DFT results

Compound, Space group, System, Theory, Remark, Result, measured
orthorhombic Pb2FeTaO6, "Amm2, no. 38", "neutral oxygen vacancy defect (Vac_O) (next to 2 Ta), 30-atom cell", HISS, not the ground state, calculated largest eigenvalue gap in the neighborhood of the Fermi level 1.781 eV; calculated HOMO-LUMO energy gap ΔEHL 1.781 eV; net spin magnetic moment per cell 13 μB; max. atomic spin moment ms 4.179 μB, -
CuCNS, P63mc, "Bi substituting for Cu, 1 in 8", N12-SX, -, calculated largest eigenvalue gap in the neighborhood of the Fermi level 1.506 eV; calculated HOMO-LUMO energy gap ΔEHL 1.506 eV, undoped CuCNS (P63mc): band gap 3.6 eV
cubic BaSnO3, Pm-3m, "Fe substituting for Sn, 1 in 8", r2SCAN+rVV10, -, calculated largest eigenvalue gap in the neighborhood of the Fermi level 1.257 eV; calculated HOMO-LUMO energy gap ΔEHL 0.000 eV, "undoped BaSnO3 (cubic perovskite, Pm-3m): band gap 2.95 eV (single crystal, optical transmission)"
tetragonal BaSe2S, "P-421m, no. 113", -, mBJ, -, calculated largest eigenvalue gap in the neighborhood of the Fermi level 1.708 eV; calculated HOMO-LUMO energy gap ΔEHL 1.708 eV, -
monoclinic Hf3PtSe8, "C2/m, no. 12", "neutral hafnium vacancy defect (Vac_Hf) (site 1 of 2), 36-atom cell", GW (G0W0@r2SCAN), doubtful, calculated largest eigenvalue gap in the neighborhood of the Fermi level 0.725 eV, -
MgO, Fm-3m, "Ga substituting for Mg, 12.5% Ga", vdW-DF-cx, -, calculated largest eigenvalue gap in the neighborhood of the Fermi level 2.860 eV; calculated HOMO-LUMO energy gap ΔEHL 0.000 eV, "undoped MgO (rock salt, Fm-3m): band gap 7.7 eV"
Sc3In2AlN6, P-3m1, "neutral Al-on-In antisite, 36-atom cell", PBEsol, -, calculated largest eigenvalue gap in the neighborhood of the Fermi level 1.400 eV; calculated HOMO-LUMO energy gap ΔEHL 1.400 eV, -
wurtzite ZnSe, "P63mc, no. 186", -, r2SCAN-L, -, calculated largest eigenvalue gap in the neighborhood of the Fermi level 1.682 eV; calculated HOMO-LUMO energy gap ΔEHL 1.682 eV, "band gap 2.8 eV (wurtzite, 300 K, direct)"